Simulation summary

PBEsol gives MgHgSeTe [P4/mmm] a volume of 24 Å³ per atom.

PET-OMAD-S (machine-learned potential) gives gamma-SnF2 [P41212] a volume of 18 Å³ per atom. Measurements on SnF2 (P212121) find a volume of 18.11 Å³/atom (diffraction).